Sr3ZrGe2O9 [P-3m1]; DFT-r2SCAN; K$_{0}$ 180 GPa
CdInAsTe [Pmn2$_{1}$, orthorhombic]; r2SCAN+rVV10; K$_{0}$ 50 GPa
CsBC$_{7}$ [P6$_{3}$/mmc, hexagonal]; DFT-PBEsol; K$_{0}$ 100 GPa
LiSbSeS [Pnma, orthorhombic]; r2SCAN+rVV10; K$_{0}$ 31 GPa
Ca$_{2}$ZrO$_{4}$ (calcium zirconium oxide) [Pbam, orthorhombic]; DFT-r2SCAN; K$_{0}$ 134 GPa
BaHfAs$_{2}$ (barium hafnium arsenide) [R$\bar{3}$m, rhombohedral]; r2SCAN+rVV10; K$_{0}$ 72 GPa
CoNiSi2 [P21/m]; DFT-PBEsol; K$_{0}$ 196 GPa
In$_{19}$As$_{14}$Te$_{7}$ [P31m, trigonal]; r2SCAN+rVV10; K$_{0}$ 43 GPa
VOsB$_{4}$ (vanadium osmium boride) [Pmma, orthorhombic]; DFT-r2SCAN; K$_{0}$ 305 GPa
SrCa$_{3}$Y$_{2}$Hf$_{8}$Zn$_{3}$Te$_{6}$ [I4/mmm, tetragonal]; DFT-PBEsol; K$_{0}$ 63 GPa
Zr4Au2C3 [P-3m1]; DFT-r2SCAN; K$_{0}$ 173 GPa
Li$_{2}$MgBr$_{4}$ (lithium magnesium bromide) [I4/mmm, tetragonal]; r2SCAN+rVV10; K$_{0}$ 29 GPa
intermetallic SrMgPd [Pnma, orthorhombic]; DFT-r2SCAN; K$_{0}$ 45 GPa
Rh$_{5}$IrSe$_{8}$ (rhodium iridium selenide) [P2, monoclinic]; DFT-r2SCAN; K$_{0}$ 134 GPa
Ta2Bi2N [P-3m1]; DFT-r2SCAN; K$_{0}$ 51 GPa
Al$_{2}$TaV$_{3}$O$_{13}$ (aluminum tantalum vanadium oxide) [C2/m, monoclinic]; DFT-r2SCAN; K$_{0}$ 128 GPa
Li$_{8}$Sr$_{8}$Mg$_{2}$Ga$_{8}$Al$_{13}$SiN$_{31}$ [P1, triclinic]; DFT-r2SCAN; K$_{0}$ 126 GPa
HoRh2P2 [I4/mmm]; DFT-r2SCAN; K$_{0}$ 175 GPa
Sc$_{5}$Te$_{4}$Se$_{4}$ [P$\bar{1}$, triclinic]; DFT-r2SCAN; K$_{0}$ 39 GPa
Ni3Mn3(AsO4)4 [R32]; r2SCAN+U; K$_{0}$ 131 GPa
MnInCr$_{4}$Se$_{8}$ (manganese indium chromium selenide) [F$\bar{4}$3m, cubic]; DFT-r2SCAN; K$_{0}$ 69 GPa
AlN (aluminum nitride) [P4$_{2}$/mnm, tetragonal]; DFT (LDA); K$_{0}$ 198 GPa; vs measured: AlN (wurtzite, P63mc): bulk modulus = 208 GPa (powder, high-pressure XRD)
Ti3Al25 [R-3m]; DFT-r2SCAN; K$_{0}$ 103 GPa
intermetallic PrMnNi$_{4}$ [Cmmm, orthorhombic]; DFT-r2SCAN; K$_{0}$ 133 GPa
intermetallic IrPtZn$_{2}$ [Fm$\bar{3}$m, cubic]; DFT-r2SCAN; K$_{0}$ 218 GPa
Al18AsN17 [Fmm2]; DFT-r2SCAN; K$_{0}$ 195 GPa
MgGa2S4 [C2/c]; DFT-r2SCAN; K$_{0}$ 46 GPa
PbZn$_{6}$Pd$_{7}$F$_{42}$ (lead zinc palladium fluoride) [R$\bar{3}$, rhombohedral]; DFT-PBEsol; K$_{0}$ 33 GPa
Hg$_{2}$Mn$_{2}$O$_{7}$ (mercury manganese oxide) [Fd$\bar{3}$m, cubic]; DFT-r2SCAN; K$_{0}$ 184 GPa
intermetallic W$_{12}$FeAl [Cmmm, orthorhombic]; DFT-r2SCAN; K$_{0}$ 282 GPa
LiSr$_{2}$Zn$_{2}$GaN$_{4}$ [Cm, monoclinic]; DFT-r2SCAN; K$_{0}$ 105 GPa
SrZrN2 [R-3m]; DFT-r2SCAN; K$_{0}$ 162 GPa